DFT results

Compound & Symmetry & Case & Theory & Remark & Result & expt. \\
\hline
Sc2O2ClBr & Pmm2 & sheet, 1 layer & LDA & doubtful & ionization potential (IP) 7.58 eV & - \\
TlZnCl3 & C2/m & (001) surface, thickness t = 19.4 Å & HSE12 & doubtful: the cell may not be fully relaxed & calculated bandgap 5.58 eV & - \\
Ba2Sr7 & P-3m1 & (0001) surface, thickness t = 12.3 Å & HISS & doubtful & near-Fermi-level density of states (DOS, window half-width ≈ 0.2 eV) 1.309 states/eV per atom & - \\
IrRh3 & - & (111)-oriented slab, ca. 11 Å thick, outermost iridium exchanged for cobalt & PBEsol & - & magnetic moment per atom 0.29 μ_B/atom & - \\
zinc monoxide & I4cm & (110) surface, thickness t = 13.5 Å & r2SCAN & - & calculated direct gap Eg,dir 1.668 eV & bulk ZnO (P63mc): band gap 3.37 eV (powder, 10 K, photoluminescence) \\
MgRh4ZnGa2 & P4/mmm & neutral Rh_Zn center, 32-atom cell, chemical potentials of the pure elements & PBEsol & - & formation energy 1.78 eV & - \\
NiPtBi2O8 & P2/m & - & optB88-vdW & - & near-Fermi-level density of states (DOS, window half-width ≈ 0.4 eV) 0.296 states/eV per atom; degree of spin polarisation around EF -4.57 %; highest spin magnetic moment among all atomic sites 1.143 μ_B & - \\
BaGa2Ge2 & Cmcm & neutral Ge_i center, 30 atoms/cell & r2SCAN & - & largest displacement of a host atom 0.281 Å & - \\
Rh3In & Pmmn & (100) surface, thickness t = 4.5 Å & rMS-RPBEl & - & near-Fermi-level density of states (DOS, window half-width ≈ 0.2 eV) 0.925 states/eV per atom & - \\
HfZr5B3N2 & Cm & - & r2SCAN & - & near-Fermi-level density of states (DOS, window half-width ≈ 0.4 eV) 0.372 states/eV per atom; mixing enthalpy with respect to C2/m Zr6B3N2 and C2/m Hf6B3N2 0.415 meV per atom & - \\
RuNi2Cu & P-6m2 & neutral Ru vacancy, 36-atom cell, from the pure elements & HSE06 & doubtful: it includes the strain energy of another functional's geometry & formation energy 1.31 eV & - \\
In2Te & Cmcm & (100) surface, 4.3 Å film & PBEsol & - & surface energy σ 0.35 J m-2 & - \\
V12Cr2FeRu & I4/mmm & - & PET-OMat-S (machine-learned potential) & - & incompressibility 200 GPa & - \\
Ca3Pd2Ga3Ge & P-62m & (10-10) surface, thickness t = 6.3 Å & HSE12 & - & near-Fermi-level density of states (DOS, window half-width ≈ 0.2 eV) 0.293 states/eV per atom & - \\
TiNi3Zn2 & P-3m1 & (10-10) surface, thickness t = 3.5 Å & r²SCAN+rVV10 & - & work function φ 3.76 eV & - \\
FePt4Pd & - & (101) film, about 11 Å thick, with Ni for the outermost Pt & r2SCAN & - & magnetic moment per atom 0.94 μ_B/atom & - \\